DFT results

- orthorhombic ordered Ta₀.₅Nb₀.₅N in Amm2, orthorhombic, uniaxial strain ε = -0.5% along [100]: r²SCAN lattice constant a 5.584 Å, lattice constant b 2.964 Å, lattice constant c 15.40 Å, density 11.80 g/cm³, mean distance to the nearest neighbour 2.196 Å, shortest distance from N to its first shell of neighbours 2.186 Å
- monoclinic NbMo intermetallic in P2/m, monoclinic: r²SCAN lattice constant a 2.819 Å, lattice constant b 4.533 Å, lattice constant c 7.849 Å, density 9.383 g/cm³, mean distance to the nearest neighbour 2.714 Å, β of the conventional cell 90.28 °
- SrMn2P2 in P-3m1: PBEsol lattice constant a 3.777 Å, lattice constant c 7.063 Å, density 4.937 g/cm³, mean distance to the nearest neighbour 2.389 Å
- Sr8Rh2Co3 in P4mm: PBE lattice constant a 7.396 Å, lattice constant c 7.343 Å
- rhombohedral Ti₆VC₂N₅ in R3m, rhombohedral, +1.5% (0001) biaxial strain: PBEsol lattice constant a 3.027 Å, lattice constant c 50.49 Å, density 5.373 g/cm³, mean distance to the nearest neighbour 2.107 Å, shortest distance from V to its first shell of neighbours 2.066 Å, longest distance from V to its first shell of neighbours 2.107 Å
- trigonal calcium magnesium antimonide (CaMg₂Sb₂) in P3̄m1, trigonal: PBE lattice constant a 4.689 Å, lattice constant c 7.583 Å, density 3.821 g/cm³, mean distance to the nearest neighbour 2.951 Å, shortest distance from Sb to its first shell of neighbours 2.869 Å, longest distance from Sb to its first shell of neighbours 3.279 Å [experiment: a = 4.649, c = 7.561 Å (polycrystal, powder X-ray diffraction), density = 3.95 g/cm³ (Al2CaSi2 type, direct density measurement)]
- trigonal Cd₂Zn₂S₃Se in P3m1, trigonal, uniaxial strain ε = +0.5% along [0001]: PBEsol lattice constant a 3.986 Å, lattice constant c 13.24 Å, density 4.839 g/cm³, mean distance to the nearest neighbour 2.420 Å, shortest distance from Se to its first shell of neighbours 2.444 Å, longest distance from Se to its first shell of neighbours 2.449 Å
- CuGe3Te4 in Cmmm, at 2 GPa: PBE lattice constant a 8.165 Å, lattice constant b 11.60 Å, lattice constant c 4.104 Å, density 6.764 g/cm³, mean distance to the nearest neighbour 2.858 Å, shortest distance from Cu to its first shell of neighbours 2.816 Å
- SrBaTi2O6 in P4/mmm, +1% biaxial strain in the (001) plane: PBEsol lattice constant a 3.971 Å, lattice constant c 7.810 Å, density 5.619 g/cm³, mean distance to the nearest neighbour 2.124 Å, shortest distance from Ba to its first shell of neighbours 2.808 Å, longest distance from Ba to its first shell of neighbours 2.826 Å
- rhombohedral ordered Al₀.₈Ga₀.₂N in R3m, rhombohedral: PBEsol lattice constant a 3.113 Å, lattice constant c 38.12 Å, density 3.858 g/cm³, mean distance to the nearest neighbour 1.898 Å, shortest distance from Ga to its first shell of neighbours 1.925 Å, longest distance from Ga to its first shell of neighbours 1.954 Å
- tetragonal K₃Cl₂Br in I4/mmm, tetragonal, uniaxial strain ε = +2% along [110]: PBEsol lattice constant a 4.540 Å, lattice constant c 19.00 Å, density 2.275 g/cm³, mean distance to the nearest neighbour 3.122 Å, shortest distance from Cl to its first shell of neighbours 3.097 Å, longest distance from Cl to its first shell of neighbours 3.246 Å
- tetragonal InPS₄ in I4̄, tetragonal: PBE lattice constant a 5.849 Å, lattice constant c 9.144 Å, density 2.910 g/cm³, mean distance to the nearest neighbour 2.137 Å, shortest distance from P to its first shell of neighbours 2.060 Å, longest distance from P to its first shell of neighbours 2.060 Å [experiment: a = 5.6, c = 9.02 Å (structure determination), density = 3.16 g/cm³ (tetragonal)]